We ran r2SCAN on Mg2GeO4 (Fd-3m) and found that its electron density-of-states effective mass is 0.35 mₑ, its effective electron mass mn* in the direction of lowest mass is 0.36 mₑ, its electron effective mass in the heaviest direction is 0.36 mₑ, its energy separation to the next conduction band at the CBM is 1.49 eV, its valence-band DOS effective mass is 8.11 mₑ and its hole effective mass in the lightest direction is 2.53 mₑ.

When RbBe2(BO3)F2 (R-3c) is calculated with r2SCAN, the density ρ is 2.96 g/cm3, the formation energy ΔEcp relative to the most competing phases is -31 meV/atom and the energy of cohesion is 5.80 eV per atom.

When CsGe2I5 (Cmm2) is calculated with vdW-DF-cx, the total magnetic moment per atom is 0.0 Bohr magnetons per atom.

We ran r2SCAN on CsPdCl3 (Ibam) and found that its density ρ is 3.61 g/cm3, its formation energy ΔEcp relative to the most competing phases is 13 meV/atom and its energy of cohesion is 3.09 eV per atom.

When LiLaO(OH)2 (P21/m) is calculated with HSE06, the calculated E_gap is 4.3 eV.

We ran r2SCAN+rVV10 on Hg2PI (I-42d) and found that its density ρ is 7.22 g/cm3 and its energy of cohesion is 1.74 eV per atom.

When Zn4Se2I3Br (Pmm2) is calculated with HSE06+D3, the cell volume per atom is 28 Å^3/atom.

When rock-salt SrTe (Fm-3m) is calculated with r2SCAN+rVV10, the calculated smallest direct band-gap energy Eg,dir is 2.84 eV. When it is measured, the smallest direct gap is 3.6 eV (optical spectroscopy).

We ran r2SCAN on KLiZnS2 (I-4m2) (remark: without LO-TO splitting) and found that its highest Γ-point phonon frequency is 431 1/cm.

We ran HSE06 on CsTa2HO5 (I41md) and found that its calculated E_gap is 4.7 eV.

When TiWC2 (R-3m) is calculated with linear response in PBEsol, the electron-phonon interaction constant λ is 0.81.

We ran r2SCAN+rVV10 with independent particles and HSE06's gap, where absorption reaches 1 per μm on ordered In0.5Ga0.5Se (R3m) and found that its absorption onset (α = 1 μm⁻¹) is 1.43 eV.

We ran HSE06 on BiSeCl (Pnma) and found that its calculated E_gap is 2.2 eV.

When MgAuIn (F-43m) (compare: mixture) is calculated with PBE against the same mixture, the ΔE_PBE vs. competing-phase mixture is -1 meV/atom.

We ran HSE06+D3 on α-CdIn2Se4 and found that its calculated smallest direct band-gap energy Eg,dir is 1.90 eV, its density ρ is 5.65 g/cm3 and its formation energy ΔEcp relative to the most competing phases is -26 meV/atom. In the lab, CdIn2Se4 (P-42m) shows a smallest direct gap of 1.72 eV (photocurrent spectral response in a photoelectrochemical cell) and a density of 5.54 g/cm³ (tetragonal pseudocubic).

We ran HSE06 on Sr2CeTa2N6 (I4/mmm) and found that its calculated E_gap is 1.6 eV.

We ran r2SCAN+rVV10 on KGeP (P63mc) and found that its cell volume per atom is 25 Å^3/atom.

When Rb3As2Cl9 (P-3m1) is calculated with HSE06, the calculated smallest direct band-gap energy Eg,dir is 3.06 eV.

We ran PBE on Ti2Ni2B3C2 (I4/mmm) and found that its ΔHf is -0.4 eV per atom.

We ran r2SCAN on FeAsTe (P21/c) and found that its largest local moment is 0.97 Bohr magnetons, its saturation magnetisation μ_0M_s is 0.00 T and its energy advantage of parallel spin alignment over the best alternative arrangement is -33 meV per magnetic atom.

We ran r2SCAN+rVV10, averaged at 300 K on ReSeS (P-1) and found that its ⟨mh*⟩ is 1.21 mₑ.

When Pb3LaO4Cl (I4mm) is calculated with r2SCAN+rVV10 (remark: without LO-TO splitting), the highest Γ-point phonon frequency is 504 1/cm.

When KSbO2 (C2/c) is calculated with a calculation of effective masses (r2SCAN on HSE06's structure, without spin-orbit coupling), the average hole effective mass (r2SCAN) is 2.43 mₑ, the electron density-of-states effective mass is 0.76 mₑ, the effective electron mass mn* in the direction of lowest mass is 0.59 mₑ, the electron effective mass in the heaviest direction is 1.14 mₑ, the energy separation to the next conduction band at the CBM is 1.68 eV and the valence-band DOS effective mass is 5.31 mₑ.

When BaAu2Se2 (I41/amd) is calculated with r2SCAN, the high-frequency relative permittivity is 6.04, the lowest optic-mode frequency ω_opt,min is 23 1/cm, the maximum zone-center phonon frequency with LO-TO splitting is 247 1/cm and the partial-Hessian vibrational wavenumber of Ba (other atoms frozen) is 79 1/cm.

When ZnBe4S5 (I-4) (temperature: 900, bands: hse06, carriers: holes, doping: 19) is calculated with strained cells' levels (r2SCAN, without spin-orbit coupling), the valence-band deformation potential is 1.7 eV.

We ran r2SCAN+rVV10 on BaTlP (P63/mmc) and found that its density ρ is 6.93 g/cm3, its formation energy ΔEcp relative to the most competing phases is 156 meV/atom, its energy of cohesion is 3.38 eV per atom and its Fermi-level density of states is 0.09 per eV per atom.

We ran crystal optics for second-harmonic generation (r2SCAN's bands, shifted to HSE06's gap) on LiAlTe2 (I-42d) (wavelength: 1064) and found that its birefringence at 1064 nm is 0.059 and its shortest phase-matched second-harmonic wavelength is 806 nm.

We ran r2SCAN on RbPt4Si3 (P4/mmm) and found that its ΔHf is -0.6 eV per atom.

We ran r2SCAN+rVV10 on NdRu2Ir2B4 (I41cd) and found that its highest plasma frequency ωp in any direction is 2.65 eV and its ratio of the largest to the intermediate principal plasma frequency is 1.0.

When RbBeSb (P63/mmc) (temperature: 300) is calculated with PET-MAD, anharmonic (SCPH), static frequency at 300 K, on a structure that the potential relaxed and DFT didn't, the static SCPH frequency of the lowest zone-center optical mode at 300 K using an MLIP is 42 1/cm.

We ran r2SCAN+D4 on LuZnGaC2 (P3m1) and found that its total magnetic moment per atom is 0.0 Bohr magnetons per atom.

We ran r2SCAN on BaCuScTe3 (Cmcm) and found that its effective mass of electrons is 0.59 mₑ.